Calculated properties

According to vdW-DF-cx, SrBaAs (space group R3m, No. 160) has a density of 3.69 g/cm³, an energy above competing phases of 110 meV/atom and a states at Fermi level of 0.28 per eV per atom.
At the r²SCAN level, the (102) surface of Ru4Si3 (space group Pnma) shows a work function of 4.70 eV.
At the r²SCAN level, GaCuNi2 (space group P-3m1, No. 164) shows a volume of 11.4 Å³ per atom.
According to r²SCAN, SnPt2Sb (space group Pmmn, No. 59) has a density of 12.73 g/cm³, an energy above competing phases of 1 meV/atom, a cohesive energy of 4.81 eV/atom and a states at Fermi level of 0.43 per eV per atom.
According to r²SCAN, MgAs2O5 (space group P-1, No. 2) has a density of 3.32 g/cm³, an energy above competing phases of 15 meV/atom and a cohesive energy of 4.49 eV/atom.
At the DD-r2SCANH with spin-orbit coupling level, InKO2 (space group R-3m, No. 166) shows an excess of the least direct gap over the band gap by DD-r2SCANH of 0.14 eV.
According to r²SCAN, Cd2FeTi2 (space group I4/mmm, No. 139) has a mean surface energy of the equilibrium shape of 1.17 J/m², a share of the equilibrium shape on its main form of face of 36 %, a flatness of the equilibrium shape of 1.54, an elongation of the equilibrium shape of 1 and a formation energy of a 5 nm particle of 0.084 eV per atom.
At the r²SCAN level, Ti6Hg3N4 (space group P63/mmc, No. 194) shows a formation energy of -1.28 eV per atom.
At the r2SCAN+U level, Ni2MgO4 (space group P2/m, No. 10) shows a magnetic moment of 0.00 μB per atom.
At the r²SCAN level, Cr2GeN (space group Cmcm) shows a volume of 11.7 Å³ per atom.
According to r²SCAN, Co2W3C (space group P4132, No. 213) has a volume of 12.5 Å³ per atom.
According to r²SCAN, PdFe (space group P4/nmm, No. 129) has a magnetic moment of 1.70 μB per atom. In experiments on PdFe (alloy, Fm-3m), the saturation moment per atom is 1.685 μB (magnetic induction).
According to r²SCAN, U2CaSrO8 (space group C2/m, No. 12) has a shear modulus of 61 GPa and a Young's modulus of 161 GPa.
At the r2SCAN+rVV10 level, a (1 0 0)-oriented surface of CdTb2Te4 (space group Fd-3m, No. 227) shows a surface energy of 0.55 J/m².
According to r2SCAN+rVV10, Zr3AlGe2Te3 (space group Pmm2, No. 25) has a shear modulus of 64 GPa and a Young's modulus of 157 GPa.
According to r²SCAN, Pt3In2 (space group Pmma) has a magnetic moment of 0.00 μB per atom.
According to r2SCAN+rVV10, Zn3La5P3O5Br2 (space group P4/nmm, No. 129) has a volume of 19.1 Å³ per atom.
At the HSE06 level, 4H-SiC (space group P63mc, No. 186) shows a formation energy of -0.28 eV per atom. Measurements on SiC (P63mc) find a formation enthalpy of -66.6 kJ/mol, or -0.345 eV/atom (4H).
According to HSE06, SnGa2Sc4ZnS12 (space group P21, No. 4) has a computed band gap of 2.76 eV.
According to r2SCAN+rVV10, a (1 1 0)-oriented surface of GaCuTeS (space group I212121, No. 24) has a surface energy of 0.51 J/m².
At the r2SCAN+D4 level, HfCu2I6 (space group P21/c, No. 14) shows an energy above competing phases of 14 meV/atom.
According to r²SCAN, AlGaV2Ti2C2 (space group P-6m2, No. 187) has a magnetic moment of 0.00 μB per atom.
According to HSE06, Zn7Al2Ge7As16 (space group P-4) (no spin) has a computed band gap of 0.94 eV.
At the HSE06 with spin-orbit coupling level, InCuTeS (space group Cc, No. 9) shows a computed band gap of 0.96 eV.
At the r²SCAN level, AlBe2NaO4 (space group R-3m, No. 166) shows an electronic permittivity by r2SCAN of 2.86.
According to r2SCAN+U, CrSiO3 (space group Pnma, No. 62) has a largest atomic moment of 3.11 μB, a magnetisation of 0.00 T and a lead of parallel spins over the best other order of -17 meV per magnetic atom.
According to the study of a defect (r2SCAN, against HSE06's band edges), C on N's site in chalcopyrite BeSiN2 (space group I-42d) has a defect's formation energy in mid-gap, under the growth that favours it of 2.42 eV.
According to r²SCAN, Ga2RhNiPa (space group P4/nmm, No. 129) has a bulk modulus of 155 GPa.
At the r²SCAN level, Ir7Ta (space group P-6m2, No. 187) (face: (0 0 1)) shows a surface energy of the lowest termination of (001) of 2.27 J/m² and a work function of the lowest termination of (001) of 5.39 eV.
According to r2SCAN+rVV10, Sc2Ge3Br12 (space group Pm, No. 6) has a magnetic moment of 0.00 μB per atom.
According to HSE06, Y4Lu6Te15 (space group C2/m, No. 12) has a computed band gap of 1.13 eV.
At the HSE06 level, Co3Cs2Sb3 (space group P63/mcm, No. 193) shows a computed band gap of 0.00 eV.